DFT results

Formula & Symmetry & Case & Functional & Remark & Result & observed \\
\hline
Zn2CdS2Se & #156 & - & GGA-PBE & - & computed lowest direct band-gap energy E_dir 0.541 eV & - \\
AuCoZr4 & #97 & - & GGA-PBEsol & - & volume 19.1 Å³ per atom & - \\
gadolinium oxide (Gd2O3) & #164 & on the lattice of Y2O3 & PET-OMat-S (machine-learned potential) & without LO-TO splitting & highest Γ-point phonon frequency 491 cm⁻¹ & unstrained Gd2O3 (Ia-3): highest zone-centre phonon = 569 cm⁻¹ (powder, Raman) \\
zinc-blende GaN & F-43m & +1.5% uniaxial strain along [111] & GGA-PBE & - & length of lattice vector a 4.565 angstrom; D_calc 5.848 g/cc; average nearest-neighbor distance 1.973 angstrom; minimum first-shell distance around Ga 1.973 angstrom; longest Ga bond length in the first coordination shell 1.988 angstrom; ⟨ε_⊥⟩ -0.241 % & unstrained GaN (3C, F-43m): a = 4.52 Å (298 K); unstrained GaN (zincblende, F-43m): density = 6.095 g/cm³ \\